When Ba₄AgAs (P2/m, #10) is calculated with rVV10, the volume is 50.3 Å³/atom.

We ran r²SCAN on CsRbSe (P4/nmm, #129) and found that its volume is 42.9 Å³/atom.

When Mg2CdO3 (P-3m1) (at 4 GPa) is calculated with AM05, the volume is 10.5 Å³/atom.

We ran GGA-PBEsol on rhombohedral antimony (R3̄m, #166) and found that its volume is 29.9 Å³/atom. Experimentally, it has a volume of 29.99 Å³/atom (78 K, diffraction).